We ran HSE06 hybrid DFT on HgBe3Te4 (I-42m) and found that its computed energy band gap is 1.92 eV.

We ran HSE06 hybrid DFT on Ag2S (Cmcm) and found that its computed minimum direct band gap is 2.17 eV. Experiment gives Ag2S (α, acanthite, P21/c) a band gap of 0.9 eV (300 K, direct).

When Ba2RhNbSe6 (P-3m1) is calculated with r2SCAN+rVV10, the magnetic moment is 0.00 Bohr magnetons per atom.

When AlWO4 (C2/m) is calculated with DD-r2SCANH with spin-orbit coupling, the computed energy band gap is 2.84 eV.

We ran PBEsol+DMFT at 600 K, paramagnetic on RbCrCl3 (P4/mbm) (double counting: following, kelvin: 600) and found that its computed energy gap of the paramagnetic state from dynamical mean-field theory is 0.8 eV, its largest long-time local moment (z component, paramagnetic DMFT) is 3.9 μB and its largest unscreened (instantaneous) local moment along one axis within DMFT is 3.99 μB.

We ran HSEsol on Ag2GeS3 (Cmc21) and found that its computed minimum direct band gap is 1.80 eV, its density is 4.91 g cm⁻³ and its energy above the convex hull of competing phases is -13 meV per atom. Experiment gives it a smallest direct gap of 2.13 eV (powder, UV-vis diffuse reflectance) and a density of 4.828 g/cm³ (orthorhombic, calculated from lattice parameters, X-ray).

When Rb2CuAuBr6 (I4/mmm) is calculated with HSEsol, the computed energy band gap is 1.18 eV.

When BaIrO3 (Pnma) is calculated with DFT (PBE), the magnetic moment is 0.00 Bohr magnetons per atom. In experiments on BaIrO3 (C2/m), the net moment is 0.006 μB/atom (a weak ferromagnet's, saturated only at 20 T, at 5 K).

When LiErTe2 (I41/amd) is calculated with r2SCAN+rVV10, the enthalpy of formation is -1.48 eV per atom.

When K2WO4 (C2/m) is calculated with r2SCAN meta-GGA, the magnetic moment is 0.00 Bohr magnetons per atom.

We ran r2SCAN+U on K2NiPdF6 (Pmn21) and found that its enthalpy of formation is -2.40 eV per atom.

When Cs2AgLaCl6 (Fm-3m) is calculated with DD-r2SCANH with spin-orbit coupling, the DD-r²SCANH Eg(min. direct) − Eg(fundamental) is 0.25 eV.

When Co4AlP3 (Pmc21) is calculated with r2SCAN meta-GGA, the volume is 11.5 A^3/atom.

When VMn2Co3As3 (Imm2) is calculated with r2SCAN meta-GGA, the volume is 14.1 A^3/atom.

We ran HSE06+D3 on HgAuSBr (Pmma) and found that its computed energy band gap is 1.57 eV.

We ran r2SCAN meta-GGA on HoAuSb (F-43m) and found that its enthalpy of formation is -0.80 eV per atom.